DFT results

Experiment gives unstrained Fe3PO7 (rhombohedral, non-centrosymmetric, R3m) an ordered moment of 4.3 μB (powder, for Fe). According to LDA+U, grattarolaite (Fe3PO7) ((0001) biaxial strain, ε = -1.2%) (remark: not the ground state) has a largest local spin magnetic moment μ_spin of 4.298 Bohr magnetons.
Measurements on Ga2AlN3 (alloy, P63mc) find a band gap of 4.09 eV (film, photoluminescence peak). According to GW (G0W0@LDA), Ga2AlN3 in P3m1 has a calculated minimum vertical band gap of 3.681 eV.
According to r²SCAN, LuLaRu6Sn4 in P6/mmm (under 3 GPa pressure) has a spin polarization near E_F of -25.07 % and a largest local spin magnetic moment μ_spin of 0.617 Bohr magnetons.
At the MACE-MPA-0 (machine-learned potential) level, La2ScAlO6 in P4/mmm (remark: without LO-TO splitting) shows a highest optical phonon frequency at Γ of 710 cm^-1.
According to LDA, FeCo2Pt in P2/m has a volume of 11.7 Å^3/atom.
According to SevenNet-0 (machine-learned potential), ScTlS2 in P63/mmc ([0001], [1-100] shear strain component = +3.6%) has an energy relative to the unstrained structure of 1.132 meV per atom and a shearing stress (τ) of 0.438 GPa.
According to PBE, ordered TiSe0.5S0.5 in Imm2 (under biaxial strain of +1.5% in the (100) plane, other dimensions fixed) (remark: doubtful) has a density of states within about 0.2 eV of the Fermi energy of 0.216 states/eV per atom.
At the PBE level, aluminum tantalate in Cmc21 (ε_[001] = +1.5%, uniaxial) (remark: doubtful) shows a direction-averaged hole mass m_h (harmonic mean) of 1.308 m_e.
At the MACE-MPA-0 (machine-learned potential) level, Zr2HfSnTe8 in P2/m (remark: without LO-TO splitting) shows a highest optical phonon frequency at Γ of 169 cm^-1.
Experiment gives WSe2 (P63/mmc) a band gap of 1.2 eV (n-type). At the LDA level, 2H-tungsten diselenide ((0001) biaxial strain, ε = -1%) shows a calculated energy gap of 0.88 eV.
According to PBE, CdMnTe2 in R3m (ε = -2.25% along [11-20], all other strain components zero) (remark: not the ground state) has a largest local spin magnetic moment μ_spin of 4.289 Bohr magnetons, an energy relative to the unstrained structure of 3.254 meV per atom and a σ_uniaxial (tensile > 0) of -1.341 GPa.
According to r²SCAN, gallium phosphide in P63mc (at the lattice parameters of GaAs) has a lowest optical-branch frequency at the BZ center (negative for an imaginary mode) of 86.77 cm^-1.
Measurements on ZnS (β, F-43m) find a band gap of 3.54 eV (300 K). According to HSE06@PBE, 10H-zinc sulfide has a calculated minimum vertical band gap of 3.176 eV.
At the LAK level, La2Co2AlAs in P4mm shows a net magnetic moment μ of 0.28 μB per atom.
According to PBE, Ge3Si3N8 in P-6 (+1% biaxial strain in the (0001) plane) has a lowest optical-branch frequency at the BZ center (negative for an imaginary mode) of 137.7 cm^-1.
According to r²SCAN, Ba3ZrTi2O9 in Amm2 (remark: doubtful) has a direction-averaged hole mass m_h (harmonic mean) of 1.449 m_e.
According to PBEsol, ZrNbN2 in Pmmn has a volume of 11.1 Å^3/atom.
At the rev-vdW-DF2 level, ordered W0.75Mo0.25Se2 in P-6m2 (at the lattice parameters of W3MoS8) shows a ⟨d_NN⟩ of 2.509 Å and a ⟨d_NN⟩ (Se site, 3-fold coordination) of 2.509 Å.
According to MACE-MPA-0 (machine-learned potential), Hg3SeTe2 in P-3m1 (remark: without LO-TO splitting) has a highest optical phonon frequency at Γ of 96 cm^-1.
At the PET-MAD-S 1.6 (machine-learned potential) level, Ge3C in P-4m2 (remark: without LO-TO splitting) shows a highest optical phonon frequency at Γ of 564 cm^-1.
According to PBE, Mn17Ag3Sn3Sb3 in P31m has a largest local spin magnetic moment μ_spin of 3.270 Bohr magnetons.
According to r²SCAN, ordered Ge0.5Si0.5O2 in P2 has an ε(0) of 5.2.
At the PBEsol level, ordered W3Ga0.5Al0.5 in Pm-3 (ε_[110] = +2.4%, uniaxial) shows a volume of 15.4 Å^3/atom.
At the LDA level, H2MnO2 in C2/m (ε_[100] = +2%, uniaxial) shows a net magnetic moment μ of 0.00 μB per atom.